## open-framework Si (Si24) [#63], -2.4% uniaxial strain along [010]
MACE-MPA-0 (machine-learned potential) results
atomic volume: 21.4 Å³/atom
experiment: unstrained Si (Fd-3m): volume = 20.02 Å³/atom (298 K, diffraction)

## LiAuI2 [#160]
PET-OMat-S (machine-learned potential) results
atomic volume: 34.0 Å³/atom

## HfZnCu2S4 [#82], -1% uniaxial strain along [110]
PBEsol results
atomic volume: 19.2 Å³/atom

## Al3InO6 [#146], R3 order with 50% unlike pairs
PBEsol results
atomic volume: 9.5 Å³/atom

## Ti3HfS8 [#8]
GFN1-xTB (tight binding) results
remark: doubtful: it relaxed to a cell whose proportions differ from the given one's by over 8%
atomic volume: 20.9 Å³/atom

## TiHf2O6 [#164]
MACE-MPA-0 (machine-learned potential) results
atomic volume: 10.4 Å³/atom

## ZnCdS2 [#156], -1.2% biaxial strain in the (10-10) plane
PBE results
atomic volume: 22.8 Å³/atom

## NbMo3S3Se2Te3 [Pm], +1.5% uniaxial strain along [100]
PBE+D3(BJ) results
atomic volume: 20.9 Å³/atom

## ZnMgBr4 [#65]
PBE results
atomic volume: 27.6 Å³/atom

## AgMo4 [#69], +1.5% uniaxial strain along [010]
EAM (force field) results
atomic volume: 16.2 Å³/atom

## gamma-Ni
PBEsol results
atomic volume: 10.4 Å³/atom
experiment: volume = 10.94 Å³/atom (diffraction)

## NbZrBa2O6 [#123]
MACE-MPA-0 (machine-learned potential) results
atomic volume: 14.9 Å³/atom

## AgCu3I4 [#215]
GFN1-xTB (tight binding) results
atomic volume: 31.1 Å³/atom

## SnSiO4 [C2]
PET-OMat-S (machine-learned potential) results
atomic volume: 18.8 Å³/atom

## MgAl [R-3m]
PBEsol results
atomic volume: 19.1 Å³/atom

## V2MnO6 [#15]
PBE+U results
atomic volume: 15.0 Å³/atom
experiment: V2MnO6 (C2/m): volume = 11.39 Å³/atom (diffraction)

## Mo2NbGeSi5 [#8]
r²SCAN results
atomic volume: 14.0 Å³/atom

## orthorhombic CaBr2, +2.4% biaxial strain in the (100) plane
MACE-MPA-0 (machine-learned potential) results
atomic volume: 35.2 Å³/atom
experiment: unstrained CaBr2 (Pnnm): volume = 32.74 Å³/atom (diffraction)

## RuMo [#187]
PBEsol results
atomic volume: 14.3 Å³/atom

## SnTiPb2O6 [#25], at 8 GPa
PBEsol results
atomic volume: 12.4 Å³/atom

## CSi9 [#8], -1.2% uniaxial strain along [001]
GFN1-xTB (tight binding) results
atomic volume: 19.2 Å³/atom

## Pt3RuZr4Si4 [#6], +1% uniaxial strain along [010]
PBE results
atomic volume: 16.5 Å³/atom

## AlGa2N2As [I-4m2]
MACE-MPA-0 (machine-learned potential) results
remark: doubtful: it relaxed to a cell whose proportions differ from the given one's by over 8%
atomic volume: 14.3 Å³/atom

## CoAsO3 [#161]
MACE-MPA-0 (machine-learned potential) results
remark: doubtful: it relaxed to a cell whose proportions differ from the given one's by over 8%
atomic volume: 13.8 Å³/atom